Simulation summary

We ran r2SCAN on Zr9Ta3Pd32Al14 (P4mm) and found that its bulk modulus B is 171 GPa.
We ran HSE06 on Ca2ScAlO5 (Pnma) and found that its calculated band-gap energy is 5.20 eV.
We ran r2SCAN+U on orthorhombic Nb9Cu6Pb6O (Immm, No. 71) and found that its net spin moment is 0.00 μB per atom.
When tetragonal Ta6Ni16Ge3As4 (I4/mmm, No. 139) is calculated with r2SCAN, the mass density is 11.62 g/cm3, the E_hull (compound itself excluded from the hull) is 41 meV/atom, the cohesive energy per atom is 5.35 eV/atom and the electronic DOS g(EF) is 0.73 per eV per atom.
We ran r2SCAN on the monoclinic Ti6O11(110) surface (C2/m, No. 12) and found that its E_vac − EF is 4.08 eV.
We ran r2SCANh on rhombohedral Pb2Zr4N3 (R-3m, No. 166) and found that its mean atomic volume is 17.7 Å3/atom.
When trigonal Pd8InB (P-3m1, No. 164) is calculated with PBEsol, the bulk modulus B is 187 GPa.
We ran r2SCAN on tetragonal KTh2O2 (I4/mmm, No. 139) and found that its shear modulus is 15 GPa and its Young's modulus of elasticity is 36 GPa.
We ran r2SCAN on monoclinic Sc6SbSe3 (P2_1/m, No. 11) and found that its mean atomic volume is 22.4 Å3/atom.
We ran HSE06 on cubic Ga2Te3 (Fd-3, No. 203) and found that its calculated Eg (direct) is 1.15 eV.
When triclinic Bi2Mg6O9 (P-1, No. 2) is calculated with r2SCAN, the formation energy per atom is -2.43 eV/atom.
We ran HSEsol on rhombohedral ordered GeTe0.5Se0.5 (R3m, No. 160) and found that its net spin moment is 0.00 μB per atom.
We ran r2SCAN+rVV10 on hexagonal CeThO4 (P6_3mc, No. 186) and found that its shear modulus is 76 GPa and its Young's modulus of elasticity is 200 GPa.
We ran HSE06 on monoclinic La2O2(SO4) (C2/c, No. 15) and found that its calculated Eg (direct) is 7.01 eV, its mass density is 5.44 g/cm3 and its E_hull (compound itself excluded from the hull) is -100 meV/atom. Experiment gives it a band gap of 5.3 eV (monoclinic) and a density of 5.56 g/cm³ (directly measured, not X-ray density).
When tetragonal Fe3AlN4 (P-4m2, No. 115) is calculated with r2SCAN, the formation energy per atom is -0.49 eV/atom.
We ran the study of doping limits (r2SCAN+rVV10, against HSE06's band edges) on rhombohedral WSi2N4 (R3m, No. 160) and found that its n-type doping limit below the conduction band minimum is -0.01 eV.
We ran r2SCAN on hexagonal Mg4Zr5 (P6_3mc, No. 186) and found that its mean atomic volume is 22.9 Å3/atom.
We ran r2SCAN on the tetragonal Sc5Zr2Ta3Os10(118) surface (I4/mmm, No. 139) and found that its surface energy γ is 2.93 J/m^2.
We ran r2SCAN on CaAl2Si2 (P-3m1) and found that its mass density is 2.37 g/cm3, its E_hull (compound itself excluded from the hull) is -69 meV/atom, its cohesive energy per atom is 4.08 eV/atom and its electronic DOS g(EF) is 0.09 per eV per atom.
We ran r2SCANh on orthorhombic Ag47BiS24 (Amm2, No. 38) and found that its formation energy per atom is -0.14 eV/atom.
When tetragonal Ti9Ru15Ge8 (P4_2/nnm, No. 134) is calculated with r2SCAN (remark: the magnetic order is undecided), the max. atomic moment is 1.08 μ_B, the magnetic polarization J is 0.00 T, the Fermi-level spin polarization magnitude is 0.00 % and the magnetic energy difference ΔE = E_other − EFM (lowest-energy other order) is -2.9 meV per magnetic atom.
We ran r2SCAN+rVV10 on tetragonal Ba2LuGa3O8 (P4/mmm, No. 123) and found that its mass density is 7.40 g/cm3, its E_hull (compound itself excluded from the hull) is 62 meV/atom and its cohesive energy per atom is 5.62 eV/atom.
When LiBa2B5O10 (P21/m) is calculated with r2SCAN, the formation energy per atom is -2.85 eV/atom.
When the (11-1) surface of triclinic TmLuO2(O2) (P-1, No. 2) is calculated with r2SCAN+rVV10 (remark: 4f levels left out), the EA (semi-local DFT) is 1.88 eV and the ionization energy (IE) calculated with a semilocal XC functional is 5.61 eV.
When orthorhombic CuNbSe2 (Pbca, No. 61) is calculated with HSE06, the calculated Eg (direct) is 0.59 eV and the calculated band gap in the presence of spin-orbit coupling is 0.28 eV.
We ran r2SCAN on MgCd2ZnTe4 (I-4) and found that its net spin moment is 0.00 μB per atom.
We ran r2SCAN on monoclinic Ra2GeO4 (C2/m, No. 12) and found that its net spin moment is 0.00 μB per atom.
When RbCa2Mo2O8(OH)·H2O (P1) is calculated with HSE06, the net spin moment is 0.00 μB per atom.
We ran r2SCAN+rVV10 on Sc2HfSe5 (C2/m) and found that its bulk modulus B is 47 GPa.
We ran r2SCAN+U+rVV10 on betaII-Li3VO4 and found that its mean atomic volume is 10.3 Å3/atom. Measurements on Li3VO4 (Pmn21) find a volume of 10.65 Å³/atom (diffraction).
We ran r2SCAN+rVV10 on HgIn2Se4 (I-4) and found that its mean atomic volume is 28.6 Å3/atom. Experimentally, HgIn2Se4 (I-4) has a volume of 28.00 Å³/atom (diffraction).
When interstitial hydrogen (H_{i}) in trigonal Mn4FeGe3 (P-31m, No. 162) is calculated with r2SCAN, the H binding energy (one added atom) is -0.11 eV, the relaxation volume Ω_rel of an interstitial hydrogen atom is -0.4 Å³, the change in the cell's net magnetic moment due to a single hydrogen interstitial is -0.82 μ_B and the loss of net moment upon insertion of a single hydrogen atom is 0.82 μ_B.